DFT results

## BaMnVF6 (barium manganese vanadium fluoride) (space group F-43m)
DFT (PBE) results
enthalpy of formation: -2.9 eV/atom

## PbCrO(BO3) (space group Pnma)
DFT (r2SCAN) results
maximum magnetic moment on an individual atom: 2.37 μ_B
μ_0M: 0.00 T
lowest energy among non-FM spin configurations, referenced to FM: -4 meV per magnetic atom

## KV(SO4)2 (space group R-3)
hybrid DFT (HSE06) results
computed band gap: 3.4 eV

## Tl2Ag3InTe4 (thallium silver indium telluride) (space group P21/m)
r2SCAN+rVV10 results
bulk modulus K: 34 GPa

## intermetallic Mn2CoPt4 (space group P2/m)
DFT (r2SCAN) results
maximum magnetic moment on an individual atom: 4.04 μ_B
μ_0M: 0.00 T
spin polarization ratio at the Fermi energy (absolute value): 0.0 %
lowest energy among non-FM spin configurations, referenced to FM: -55 meV per magnetic atom

## Mn3Se2S (space group P-62m)
r2SCAN+rVV10 results
ρ_calc: 5.30 g/cm^3
energy relative to the most stable decomposition products: 8 meV atom⁻¹
energy of cohesion: 4.12 eV/atom

## barium aluminate (space group I-4)
DFT (PBE) results
ρ_calc: 3.71 g/cm^3
energy relative to the most stable decomposition products: 43 meV atom⁻¹
energy of cohesion: 6.03 eV/atom
experiment: BaAl2O4 (P63): density 3.99 g/cm³

## intermetallic Mn2NiAl (space group Pmma)
DFT (PBE) results
maximum magnetic moment on an individual atom: 2.60 μ_B
μ_0M: 0.00 T
spin polarization ratio at the Fermi energy (absolute value): 0.0 %

## LiScS2 (lithium scandium sulfide) (space group Cm)
DFT (r2SCAN) results
volume per atom: 18 A^3/atom

## Ag2GeS3 (space group Cmc21)
DFT (r2SCAN) results
optical permittivity ε_opt: 7.18
wavenumber of the lowest optical phonon at the Γ point: 26 1/cm
ω_max(Γ) with LO–TO splitting: 438 1/cm

## PCl9 (space group P4/nmm)
r2SCAN+D4 results
enthalpy of formation: -0.5 eV/atom

## Cr3B2O8 (space group R-3m)
DFT (PBE) results
maximum magnetic moment on an individual atom: 1.89 μ_B
μ_0M: 0.00 T
spin polarization ratio at the Fermi energy (absolute value): 0.0 %
lowest energy among non-FM spin configurations, referenced to FM: -256 meV per magnetic atom

## cesium cobalt trichloride (space group P63/mmc)
DFT (PBE) results
volume per atom: 28 A^3/atom
experiment: volume 27.09 Å³/atom (diffraction)

## selenium dioxide (space group P42/mbc)
r2SCAN+rVV10 results
volume per atom: 14 A^3/atom
experiment: volume 14.65 Å³/atom (173 K, diffraction)

## GeH2Cl2 (space group Cmc21)
hybrid DFT (HSE06) results
computed smallest direct band-gap energy E_g,dir: 6.13 eV

## Li2(N3)Cl (space group P42/mmc)
DFT (PBE) results
enthalpy of formation: -0.7 eV/atom

## zirconium nitride iodide (space group P4/nmm)
r2SCAN+D3 results
enthalpy of formation: -1.6 eV/atom

## orthorhombic copper germanate
r2SCAN+rVV10 results
maximum magnetic moment on an individual atom: 0.69 μ_B
μ_0M: 0.00 T
lowest energy among non-FM spin configurations, referenced to FM: -24.1 meV per magnetic atom

## SrZrSiO5 (space group C2/c)
r2SCAN+rVV10 results
energy relative to the most stable decomposition products: 19 meV atom⁻¹

## Ca6Cu2Sn7 (space group C2/m)
DFT (r2SCAN) results
enthalpy of formation: -0.6 eV/atom

## OsSeS (space group P213)
DFT (PBE) results
ρ_calc: 10.06 g/cm^3
energy relative to the most stable decomposition products: 18 meV atom⁻¹
energy of cohesion: 4.95 eV/atom
electronic density of states at the Fermi level N(E_F): 0.04 per eV per atom

## intermetallic YbLuGa4 (space group Imm2)
DFT (r2SCAN) results
ρ_calc: 8.92 g/cm^3
energy relative to the most stable decomposition products: 39 meV atom⁻¹
energy of cohesion: 3.56 eV/atom
electronic density of states at the Fermi level N(E_F): 0.65 per eV per atom

## scheelite-type lutetium arsenate
r2SCAN+rVV10 results
volume per atom: 11 A^3/atom
experiment: LuAsO4 (I41/amd): volume 12.53 Å³/atom (diffraction)

## Tl2FeSe2 (space group C2/m)
r2SCAN+rVV10 results
enthalpy of formation: -0.4 eV/atom